[DFT (r2SCAN)] D022 niobium trialuminide: cell parameter a = 3.834 angstrom, unit cell dimension c = 8.579 angstrom, mass per unit volume = 4.578 g/cm3, ⟨dNN⟩ = 2.711 angstrom, average distance between Nb and its 12 nearest neighbours = 2.821 angstrom [experiment: a = 3.845, c = 8.601 Å (diffraction); NbAl3 (tetragonal, I4/mmm): density = 4.46 g/cm³ (theoretical density)]
[DFT (r2SCAN)] CGeSi6 (R3m): calculated band gap = 0.0 eV
[M06] Ga3In2As2Sb3 (Imm2): calculated band gap = 0.5 eV
[DFT (r2SCAN)] SnIn2Cu2 (P-3m1): mass per unit volume = 7.862 g/cm3, ⟨dNN⟩ = 2.745 angstrom, cell parameter a = 4.415 angstrom, unit cell dimension c = 5.949 angstrom, average Cu-site bond length (11 nearest neighbors) = 2.953 angstrom
[DFT (r2SCAN)] SnPbZnMgSe4 (P2/m): heat of formation = -0.7 eV atom⁻¹
[DFT (r2SCAN)] Sn2Se (P63/mmc): volume = 27 Å³/atom
[DFT (PBEsol)] Nb2V3Al (R-3m), -1.2% biaxial strain in the (11-20) plane: lowest optical phonon frequency at Γ (imaginary shown as negative) = 142.3 cm⁻¹
[DFT (PBEsol)] SrCsSb2As2 (Pm): heat of formation = -0.5 eV atom⁻¹
[hybrid DFT (HSE06)] In4V2Hf (I4/mmm): N(E) within ~0.2 eV of EF = 0.359 states/eV per atom
[SevenNet-l3i5 (machine-learned potential)] Zn3CaMgTe5 (Imm2) (remark: without LO-TO splitting): maximum zone-center phonon frequency (no LO-TO splitting) = 247 cm⁻¹
[LDA (VWN)] Fe3SnGe2 (P6/mmm), -1.5% uniaxial strain along [11-20]: N(E) within ~0.2 eV of EF = 1.111 states/eV per atom, DOS spin polarization near EF = -56.70 %, largest on-site spin moment = 1.362 μB
[GFN1-xTB (tight binding)] MgTi2O4 (Fd-3m), +1% biaxial strain in the (110) plane: volume = 9 Å³/atom
[DFT (PBEsol)] SrB2SiO6 (R-3): heat of formation = -2.8 eV atom⁻¹
[DFT (PBEsol)] ordered Ge0.5Si3.5C (R3m), at 2 GPa: volume = 16 Å³/atom
[BEEF-vdW] ordered Mo0.75W0.25O3 (P1) (remark: doubtful): electron band mass = 0.93 m₀
[DFT (LDA)] ordered Mg0.4Zn0.6O (Imm2): heat of formation = -2.1 eV atom⁻¹
[MACE-MPA-0 (machine-learned potential)] SnMg4SiO8 (I-4) (remark: without LO-TO splitting): maximum zone-center phonon frequency (no LO-TO splitting) = 818 cm⁻¹
[DFT (LDA)] AgLiO (Cmmm): volume = 11 Å³/atom
[DFT (PBEsol)] ordered Si0.5Ge0.5 (P-6m2), +3.6% shear strain between [0001] and [11-20]: lowest optical phonon frequency at Γ (imaginary shown as negative) = 59.97 cm⁻¹
[PET-MAD-S 1.6 (machine-learned potential)] sodium hexafluorostannate (P-31m): lowest optical phonon frequency at Γ (imaginary shown as negative) = 57.88 cm⁻¹
[PET-OMat-S (machine-learned potential)] WCu5 (C2/m): volume = 13 Å³/atom
[DFT (PBEsol)] Al2Na2S3Te (C2): volume = 25 Å³/atom
[HSE06+D3(BJ)] Pb2MgI6 (C2/m), +3% uniaxial strain along [010]: calculated minimum direct energy gap = 3.265 eV, strain energy = 2.582 meV per atom, uniaxial stress (tension positive) = 0.717 GPa
[DFT (PBEsol)] Al2Cd4AsPN8 (Pm) (remark: doubtful): static dielectric constant κ = 11
[r2SCAN+D3(BJ)-ATM] Li2Al2S3Se (C2): static dielectric constant κ = 7
[DD-RSH-CAM] α-cristobalite-like carbon dioxide: calculated band gap = 11.7 eV
[hybrid DFT (HSE06)] ZnCuSr (P4/nmm): N(E) within ~0.2 eV of EF = 0.531 states/eV per atom
[hybrid DFT (HSE06)] ScKO2 (P6_3/mmc), on the lattice of RbScO2: calculated band gap = 5.3 eV
[DFT (LDA)] In2Te2BrI (Cm): heat of formation = -0.6 eV atom⁻¹
[DFT (r2SCAN)] Zn2Pd3Hf (P4/mmm): ρ0λ along c = 18.33 10⁻¹⁶ Ω m²
[HSE06+D3(BJ)] FeAs2O (Pmc2_1), -3.6% uniaxial strain along [100]: calculated band gap = 1.8 eV
[hybrid DFT (HSE06)] PtPdGe2S4Se2 (Cm) (remark: doubtful: it includes the strain energy of another functional's geometry): mixing enthalpy with respect to C2/m PtGeS2Se and C2/m PdGeS2Se = -0.689 meV per atom